When unstrained ScAuGe (P63mc) is measured, a = 4.308, c = 6.846 Å (diffraction). With DFT (PBEsol), we obtain for hexagonal scandium gold germanide ScAuGe (P63mc, No. 186) (+0.5% uniaxial strain parallel to [11-20]) a cell length a of 4.307 Å, a c of 6.781 Å, a D_calc of 9.554 g cm⁻³, an average nearest-neighbor distance of 2.659 Å, a minimum first-shell coordination distance d_min of Ge of 2.576 Å and a largest Ge–ligand distance in the first coordination shell of 3.205 Å.
With r2SCAN+rVV10, we obtain for rhombohedral In3Al4P3As4 (R3m, No. 160) a CBM effective mass of 0.36 m0.
With DFT (PBEsol), we obtain for Zn2AlBiO6 (R3) (remark: without LO-TO splitting) a top zone-centre optical mode of 601 cm^-1.
Calculations on trigonal Ga5AlP4As2 (P3m1, No. 156) (-1% uniaxial strain parallel to [11-20]) with PET-OMat-S (machine-learned potential) yield an average volume per atom of 22.0 A^3/atom.
Calculations on monoclinic barium cadmium calcium selenide Ba2CdCaSe4 (P2/m, No. 10) with DFT (PBEsol) yield a CBM effective mass of 0.17 m0.
Calculations on tetragonal Mg-V-Rh compound Mg3VRh4 (P4/mmm, No. 123) with r2SCAN meta-GGA yield a ρ(300 K) of 8.6 μΩ-cm.
Calculations on orthorhombic Sc-Zr-Mg compound Sc2ZrMg (Pmmm, No. 47) with PET-OMat-S (machine-learned potential) yield a min. optical phonon freq. at Γ (imag. as negative) of 115.7 cm^-1.
With r2SCAN meta-GGA, we obtain for orthorhombic lutetium scandium indium fluoride LuScInF7 (Amm2, No. 38) an average volume per atom of 15.3 A^3/atom.